formula; symmetry; system; experiment; theory; calculated minimum direct band gap [eV]
beta-tridymite SiO2; P63/mmc; at 2 GPa; SiO2 (P42/mnm) at ambient pressure: optical gap = 8.75 eV (single crystal, 290 K, optical absorption threshold); HSE06@PBE; 7.235
Mg2Cd2CaZnSe6; Cm; -; -; HSE06@PBE; 2.356
BSbO4; P6422; -; -; HSEsol; 3.858
ScIn3N4; P3m1; -1.6% biaxial strain in the (0001) plane; -; rSCAN; 0.947